First-principles data

ordered AgHg₀.₅Zn₀.₅F₂ [I-42m, #121]
functional: G₀W₀@HSE06
lowest direct QP gap from one-shot GW starting from HSE06: 4.15 eV
minimum direct gap minus fundamental gap (G0W0 on HSE06): 0.38 eV

Li2MoTe3 [Cmc21]
functional: r²SCAN
net magnetization: 0.00 μB/atom

chromium disilicide (CrSi₂) [Fddd, #70]
functional: r²SCAN
shear modulus: 155.9 GPa
elastic modulus: 377 GPa
experiment: CrSi2 (P6222): shear modulus 147 GPa, Young's modulus 347 GPa

GaGeO₄(CO₂) [Pmmn, #59]
functional: r2SCAN+rVV10
remark: the magnetic order is undecided
largest atomic magnetic moment: 0.59 Bohr magnetons
saturation magnetisation μ_0M_s: 0.10 T
lowest energy among non-FM spin configurations, referenced to FM: 0.0 meV per magnetic atom

SrTiO3 [C2/c]
functional: r²SCAN
cell volume per atom: 15.8 Å3/atom
experiment: SrTiO3 (Pm-3m): volume 11.85 Å³/atom (diffraction)

Ga₃Te₂ [P-3m1, #164]
functional: r2SCAN+rVV10
formation energy: -0.31 eV per atom

Lu2VMnC3 [Cm]
functional: GGA-PBEsol
remark: the magnetic order is undecided
largest atomic magnetic moment: 0.45 Bohr magnetons
saturation magnetisation μ_0M_s: 0.00 T
absolute value of the spin polarization at EF: 0.00 %
lowest energy among non-FM spin configurations, referenced to FM: -3 meV per magnetic atom

MnFeSe₂I [Pmmm, #47]
functional: r2SCAN+rVV10
cell volume per atom: 28.1 Å3/atom